| Formula | Symmetry | System | lab value | Theory | Remark | Atomic volume [A^3/atom] |
|---|---|---|---|---|---|---|
| TaNbCo6 | P4/mmm, No. 123 | +1.2% biaxial strain in the (100) plane | - | SevenNet-0 (machine-learned potential) | - | 12.2 |
| Mg2PbZn3Te6 | P3m1, No. 156 | - | - | PBEsol | - | 32.2 |
| PtNi2 | Immm | - | - | MEAM (force field) | - | 12.3 |
| TaNb3P4 | C2, No. 5 | +1% uniaxial strain along [100] | - | LDA | - | 15.4 |
| hexagonal InGaO3 | P63/mmc | -3% biaxial strain in the (11-20) plane | unstrained InGaO3 (P63/mmc): volume 11.42 Å³/atom (diffraction) | PET-OMat-S (machine-learned potential) | - | 11.7 |
| Nb2S3Te | P3m1, No. 156 | - | - | vdW-DF-C09 | - | 20.4 |
| Al3PAs2 | Imm2, No. 44 | - | - | r²SCAN+D3(BJ) | - | 21.8 |
| SiGe | Cm | - | - | GFN1-xTB (tight binding) | - | 23.1 |
| HfSSe | P3m1 | - | - | PBE+D3(BJ) | doubtful | 22.9 |
| ZrSi3O8 | P3, No. 143 | - | - | rigid-ion Morse (force field) | - | 18.9 |
| NaCl-type ZnTe | - | - | ZnTe (F-43m): volume 28.08 Å³/atom (diffraction) | PET-OMAD-S (machine-learned potential) | - | 22.7 |
| KZnP | P63/mmc, No. 194 | +2% biaxial strain in the (0001) plane | unstrained KZnP (P63/mmc): volume 24.48 Å³/atom (diffraction) | r2SCAN | - | 24.7 |
| WMo2VS8 | Imm2, No. 44 | - | - | GFN1-xTB (tight binding) | doubtful: it relaxed to a cell whose proportions differ from the given one's by over 8% | 16.9 |
| orthorhombic Ba2SiO4 | Pnma | - | volume 15.84 Å³/atom (diffraction) | r2SCAN | - | 16.0 |
| Al2PAs | R3m | - | - | LAK | - | 22.1 |
| MnOsPtGa | R3m, No. 160 | - | - | PBE | - | 14.3 |